formula	symmetry	case	theory	remark	highest zone-center phonon [cm⁻¹]	expt.
ZnCs₂Cl₂Br₂	I4/mmm, tetragonal	-	r²SCAN	without LO-TO splitting	181	-
GaSe	P63/mmc	on the lattice of GaS	r²SCAN+D3(BJ)	without LO-TO splitting	337	unstrained GaSe (hexagonal layered (beta), P63/mmc): highest zone-centre phonon = 306.4 cm⁻¹ (single crystal, Raman scattering)
Ga₃In₃SSe₅	Cm, monoclinic	+0.5% biaxial strain parallel to (001)	SevenNet-0+D3(BJ) (machine-learned potential)	without LO-TO splitting	283	-
InTlThF₆	P-6, hexagonal	-	PET-OMat-S (machine-learned potential)	without LO-TO splitting	425	-
CdSbBr	P2₁/m, monoclinic	same cell size and shape as CdSbI	r²SCAN+D3(BJ)	without LO-TO splitting	193	-
AlGa₃P₂Sb₂	R3m, rhombohedral	-	PBEsol	without LO-TO splitting	427	-
Sn2CuIn	P4/mmm	on the lattice of Ag2CuIn	PET-OMat-S (machine-learned potential)	without LO-TO splitting	223	-
Sn₃SSe₅	R3, rhombohedral	shear strain of +3.6% between the [1-100] and [11-20] directions	MACE-MPA-0+D3(BJ) (machine-learned potential)	without LO-TO splitting	272	-
MgAg₂GeS₂Se₂	Fmm2, orthorhombic	-	r²SCAN	without LO-TO splitting	349	-
MgY3N	Pm-3m	-	PBEsol	without LO-TO splitting	348	-
scheelite-type ZrGeO₄	-	-	rigid-ion Morse (force field)	without LO-TO splitting	904	highest zone-centre phonon = 802 cm⁻¹ (powder, Raman spectroscopy)
TaHf₃N₃	R3m, rhombohedral	-	PBEsol	without LO-TO splitting	584	-